Simulation summary

mBJ gives zirconium germanate in Cmmm, orthorhombic (uniaxial strain ∥ [100]: -2.25%, transverse dimensions constant) a calculated Eg of 3.0 eV.

TPSS gives Hf8CN in Fm-3m, cubic (with the lattice vectors of Ti8CN) a calculated Eg of 0.0 eV.

evGW@r²SCAN gives GeSi3 in Cmcm, orthorhombic ((001) plane strained biaxially by -0.75%) a calculated Eg of 1.0 eV.

DFT-PBEsol gives Hf4InGaN2 in P-6m2 a calculated Eg of 0.0 eV.

DFT-r2SCAN predicts that Mg2ZnCdS4 in I-4, tetragonal has a calculated Eg of 3.0 eV.

B1WC gives Mg3Zn2Te5 in I-4m2, tetragonal a calculated Eg of 2.5 eV.

HSE03 predicts that LiBaP in P4/nmm, tetragonal (with the lattice vectors of LiBaAs) has a calculated Eg of 0.9 eV.

r²SCAN+rVV10 predicts that RbAgSe in P4/nmm, tetragonal has a calculated Eg of 0.9 eV.

HSE03 predicts that Pb2GeSn in P3m1, trigonal has a calculated Eg of 0.0 eV.

DFT-HSE06 predicts that SnPbGe4 in Imm2 (+2.25% shear strain between [010] and [100]) has a calculated Eg of 0.0 eV.

rVV10 predicts that HfMoS3Te in P3m1 (at 3 GPa) has a calculated Eg of 0.0 eV.

DFT-HSE06 predicts that MgGeZn2O4 in Pmm2, orthorhombic (with the lattice vectors of MgSnZn2O4) has a calculated Eg of 2.5 eV.

DFT-HSE06 gives Cu4Bi in I4/m, tetragonal a calculated Eg of 0.0 eV.

DFT-r2SCAN predicts that In2NAs in P3m1, trigonal (biaxially strained by +3% in the (10-10) plane, cell otherwise fixed) has a calculated Eg of 0.0 eV.

mBEEF predicts that Cd3SnSe4 in I-42m, tetragonal (+1% [100] uniaxial strain) has a calculated Eg of 1.4 eV.

TPSS gives Si4GeSn3 in Cmm2, orthorhombic a calculated Eg of 0.0 eV.

evGW0@r²SCAN gives RbMg4Sb3 in R-3m, rhombohedral a calculated Eg of 1.5 eV.

DFT-r2SCAN predicts that CsCdP in P63/mmc, hexagonal has a calculated Eg of 0.7 eV.

DFT-HSE06 gives KCP in Cc, monoclinic a calculated Eg of 3.9 eV.

MGGAC predicts that ScTlGeF6 in P312, trigonal has a calculated Eg of 4.5 eV.

SCAN+rVV10 predicts that In2AlNSb2 in I-4m2 has a calculated Eg of 0.0 eV.

r²SCAN+rVV10 gives HfRePtSe6 in P3m1, trigonal a calculated Eg of 0.0 eV.

As measured, unstrained W (β, Pm-3n) has a band gap of 0 eV (a metal, no gap). DFT-HSE06 gives A15 tungsten (+0.5% [110] uniaxial strain) a calculated Eg of 0.0 eV.

In experiments on unstrained RuGe (B20 cubic, P213), the band gap is 0.15 eV (ceramic, electrical resistivity). B3PW91 predicts that FeSi-type RuGe (-1% [110] uniaxial strain) (remark: doubtful) has a calculated Eg of 0.9 eV.